AlMgPO5 (No. 14) was studied in PBEsol, where its lattice constant a equals 7.121 Å, its lattice constant b equals 10.37 Å, its lattice constant c equals 5.473 Å, its density equals 2.695 g/cm³, its mean distance to the nearest neighbour equals 1.651 Å and its β of the conventional cell equals 98.45 °. As measured, AlMgPO5 (P21/c) has a = 7.111, b = 10.362, c = 5.455 Å (single crystal, single-crystal diffraction, on the paper's own axes). As measured, AlMgPO5 (α, monoclinic) has a density of 2.708 g/cm³ (298 K, calculated from X-ray cell). Mg3As2 (No. 224) ((001) in-plane biaxial strain of +1.6%) was studied in r2SCAN, where its volume equals 23.9 Å³ per atom. In experiments on unstrained Mg3As2 (Pn-3m), the volume is 22.70 Å³/atom (diffraction). Within PBEsol, Pt3NiSi4 (Pm) is found to have a density of states within about 0.2 eV of the Fermi level of 0.278 states/eV per atom. Within MACE-MPA-0 (machine-learned potential), Ti6ZnAlC2 (P4/mmm) is found to have an elastic constant C44 of 71.35 GPa. Within revTPSS, InAlSb2 (P-4m2) is found to have a calculated smallest direct gap of 0.709 eV. Within PBE, AlGaN2 (No. 156) (ordering with P3m1 symmetry, 12% of pairs unlike) is found to have a formation energy of -0.93 eV per atom. Within PBEsol, Zr2LaKO6 (No. 38) is found to have a lowest optical phonon at the zone centre (negative if imaginary) of -31.67 cm⁻¹. Within RPBE, Al3Y2BN6 (No. 156) (lattice fixed to that of Sc2Al3BN6) is found to have a hole mass (harmonic mean over directions) of 0.786 m_e. Within PBEsol, rock-salt InN (Fm-3m) is found to have a shear modulus (Hill average) of 105.7 GPa, a Young's modulus (Hill average) of 265.6 GPa, an elastic constant C11 of 291.4 GPa, an elastic constant C12 of 126.4 GPa, an elastic constant C44 of 124.8 GPa and a Poisson's ratio (Hill average) of 0.256. Within HSEsol, Hf3TiO8 (P4/mmm) (on the lattice of Hf3ZrO8) is found to have a calculated band gap of 2.65 eV. Within PBEsol, TaYO4 (No. 4) ((001) in-plane biaxial strain of +1.6%) is found to have a hole mass (harmonic mean over directions) of 2.250 m_e, an energy relative to the unstrained cell of 6.308 meV/atom and a mean in-plane stress, positive in tension of 5.563 GPa. AuInS3 (No. 15) was studied in PET-OMAD-S (machine-learned potential), where its volume equals 21.3 Å³ per atom. Within LDA, Cd2GeSiO6 (R3) (remark: doubtful: it includes the strain energy of another functional's geometry) is found to have a formation energy of -2.08 eV per atom. BAlAsSb (No. 6) was studied in SevenNet-0 (machine-learned potential) (remark: without LO-TO splitting), where its highest zone-center phonon frequency equals 596 cm⁻¹. Within SCAN, Sb (P63/mmc) is found to have a volume of 26.4 Å³ per atom. Measurements on Sb (P63/mmc) find a volume of 25.11 Å³/atom (diffraction). Within PET-OMat-S (machine-learned potential), Al3Pt2 (No. 164) (under an applied pressure of 16 GPa) is found to have a volume of 14.9 Å³ per atom.